Simulation summary

Calculations on CdHgO₄Zn₂ (R3m) with PBEsol yield an energy of formation of -1.0 eV/atom.
With PET-MAD-S 1.6 (machine-learned potential), we obtain for Cu₂Sr (I4₁/amd) a bulk modulus of 55 GPa.
Calculations on AlC₂V (P3m1) with optB88-vdW yield a volume of 11 Å³/atom.
With vdW-DF3-opt1, we obtain for HgMgZnS2Se (Pm) a computed band gap of 0.2 eV.
Calculations on AsBrCl₂ (P1) (at 6 GPa) with HSE06+D3 yield a lattice constant a of 3.711 Å, a lattice constant b of 5.157 Å, a lattice constant c of 5.860 Å, a density of 3.942 g/cm³, a mean distance to the nearest neighbour of 2.235 Å and a shortest distance from As to its first shell of neighbours of 2.197 Å.
Calculations on Br₂ClY (C2/m) (+1.5% biaxial strain in the (001) plane) with PET-MAD-S 1.6+D3(BJ) (machine-learned potential) yield a volume of 35 Å³/atom.
Calculations on Cs₂IN₃ (P4/mbm) (on the lattice of Rb2N3I) with revM06 yield a computed band gap of 6.7 eV.
Calculations on HfSe₄Ti (C2/m) with rVV10 yield a computed band gap of 0.0 eV.
With non-SCC DFTB (tight binding), we obtain for w-BN (-0.5% biaxial strain in the (11-20) plane) an energy relative to the unstrained cell of 0.732 meV/atom and a mean in-plane stress, positive in tension of -3.733 GPa.
Calculations on SrCa2Ga4 (Immm) with PBEsol+D3 yield an energy of formation of -0.5 eV/atom.
With BEEF-vdW, we obtain for Fr2Ag3Au3S4 (P-1) a volume of 35 Å³/atom.
With r2SCAN+D3(BJ), we obtain for Se (P3₂21) (remark: without LO-TO splitting) a top optical phonon of 277 cm-1. As measured, Se (trigonal, P3121) has a highest zone-centre phonon of 237 cm⁻¹ (A1 mode, Raman scattering).
With PBEsol+D3, we obtain for As₂BiCa₃H₃Zn₃ (R3) an energy of formation of -0.6 eV/atom.
Calculations on Rh3In2S2 (R-3m) with vdW-DF3-opt1 (remark: doubtful: it includes the strain energy of another functional's geometry) yield an energy of formation of -0.6 eV/atom.
Calculations on CaZn2Al (R-3m) with r²SCAN yield a density of 3.947 g/cm³, a mean distance to the nearest neighbour of 2.715 Å, a lattice constant a of 4.306 Å, a lattice constant c of 15.55 Å and a mean distance from the Zn site to its 7 nearest neighbours of 2.740 Å.
With r2SCAN+rVV10, we obtain for Ni₂V (Cmcm) a volume of 11 Å³/atom. Measurements on Ni2V (Immm) find a volume of 11.57 Å³/atom (diffraction).